First-principles data

Task: estimate the rVV10 result for trigonal ZnNi2Br6 in P-31m (at the lattice parameters of CdNi2Br6).
Answer: Voigt–Reuss–Hill shear modulus 10.75 GPa, VRH Young's modulus 27.22 GPa, elastic constant C11 61.79 GPa, elastic constant C12 20.22 GPa, elastic constant C13 6.40 GPa and elastic constant C33 18.91 GPa

Q: What does PBEsol give for monoclinic Ba2YZrO6 in C2/m (biaxial ε∥ = +0.75%, (010) plane)?
A: The density of states within about 0.2 eV of the Fermi energy is 1.046 states/eV per atom, the strain energy is 1.062 meV atom⁻¹ and the half-trace of the in-plane stress tensor (compression negative) is 1.707 GPa.

Q: What does DD-r2SCANH give for orthorhombic Cd3Be2S5 in Imm2?
A: The theoretical minimum direct band gap is 3.336 eV.

Task: estimate the r2SCAN result for tetragonal lead metastannate in I4/mcm (biaxial ε∥ = -0.75%, (001) plane).
Answer: V/N 13.4 Å³ per atom
Experimentally, unstrained PbSnO3 (Fd-3m) has a volume of 15.39 Å³/atom (diffraction).

Q: What does r2SCAN give for SrLa2TaO6 in R-3?
A: The formation energy is -3.33 eV atom⁻¹.

Task: estimate the CHGNet 0.3.0+D3(BJ) (machine-learned potential) result for trigonal Sr3Al3Si2VO14 in P321.
Answer: V/N 12.4 Å³ per atom

Q: What does HSE06 give for tetragonal CaY2GaO in P4/mmm?
A: The theoretical VBM–CBM gap is 0.00 eV.

Task: estimate the PET-OMat-S (machine-learned potential) result for orthorhombic Ti6W5Al in Immm.
Answer: V/N 16.1 Å³ per atom

Task: estimate the optPBE-vdW result for rhombohedral Mg2CoCuO6 in R3.
Answer: density of states within about 0.2 eV of the Fermi energy 0.799 states/eV per atom, spin polarisation in the vicinity of the Fermi level -7.52 % and highest spin magnetic moment among all atomic sites 0.940 Bohr magnetons

Task: estimate the r2SCAN result for tetragonal aluminium sulfide in I4_1md.
Answer: harmonic mean of the directional hole effective masses 0.866 mₑ, Voigt–Reuss–Hill shear modulus 22.26 GPa, VRH Young's modulus 55.06 GPa, elastic constant C11 88.26 GPa and elastic constant C12 12.25 GPa

Task: estimate the evGW@r2SCAN result for rhombohedral Ag2ZrCl6 in R-3.
Answer: theoretical minimum direct band gap 5.644 eV

Q: What does GLLB-SC give for MgHg2S3 in Cm?
A: The harmonic mean of the directional hole effective masses is 0.339 mₑ.

Task: estimate the HSE06 result for In3GaNAs3 in R3m (remark: doubtful: it includes the strain energy of another functional's geometry).
Answer: formation energy 0.01 eV atom⁻¹

Q: What does PBEsol give for tetragonal dizirconium silicide in I4/mcm?
A: The density of states within about 0.2 eV of the Fermi energy is 0.544 states/eV per atom.

Task: estimate the r2SCAN result for double perovskite barium manganese tungstate (remark: not the ground state).
Answer: Voigt–Reuss–Hill shear modulus 64.52 GPa, VRH Young's modulus 167.3 GPa, elastic constant C11 199.9 GPa, elastic constant C12 105.5 GPa, elastic constant C44 79.59 GPa and highest spin magnetic moment among all atomic sites 4.493 Bohr magnetons
In experiments on Ba2MnWO6 (Fm-3m), the ordered moment is 4.5 μB (for Mn, give or take 0.1, at 2 K, by neutron diffraction, on a powder).

Task: estimate the r2SCAN result for orthorhombic RhAu4 in Immm.
Answer: density of states within about 0.2 eV of the Fermi energy 0.774 states/eV per atom